First-principles data

Compound	Space group	Functional	Heat of formation [eV/atom]	observed
Mg2AgIn	Fm-3m	r2SCAN	-0.14	-
β-GaS	P63/mmc	r2SCAN	-0.78	formation enthalpy = -210 kJ/mol (298 K, thermochemical tables)
TlKTe₃	C2/c, no. 15	r2SCAN+rVV10	-0.53	-
BeMn₄B₄	Immm, no. 71	r2SCAN	-0.37	-
CaBr₂	P-31m, no. 162	r2SCAN+rVV10	-2.29	CaBr2 (Pnnm): formation enthalpy = -682.8 kJ/mol
AlGaMn₂	I4/mmm, no. 139	r2SCAN	-0.28	-
PtTc₃Zr₄	Im-3m, no. 229	r2SCAN	-0.63	-
AlGaCr₄Lu₂	R-3m, no. 166	r2SCAN+rVV10	-0.21	-